Simulation summary

rev-vdW-DF2 run on Sn4C3Ge (space group P3m1, trigonal), at 8 gigapascals finished: volume = 17.6 Å³ per atom
PBEsol run on Ti2Ag (space group I4/mmm, tetragonal) finished: volume = 16.5 Å³ per atom
MACE-MPA-0 (machine-learned potential) run on VNi3Si4 (space group Pm, monoclinic) finished: volume = 12.5 Å³ per atom
AM05 run on Mn2PtNi5 (space group P4/mmm, tetragonal) finished: volume = 11.4 Å³ per atom
PBEsol run on SiGe3 (space group P3m1, trigonal), +0.75% (0001) biaxial strain finished: volume = 22.4 Å³ per atom
MACE-MPA-0 (machine-learned potential) run on Zr2Nb3CN4 (space group Immm), -2% biaxial strain in the (001) plane finished: volume = 11.5 Å³ per atom
PBEsol run on SrCaSn2O6 (space group Fm-3m) finished: volume = 13.2 Å³ per atom
PBEsol run on tellurium (space group C2/m, monoclinic) finished: volume = 31.0 Å³ per atom [experiment: Te (P3121): volume = 33.99 Å³/atom (diffraction)]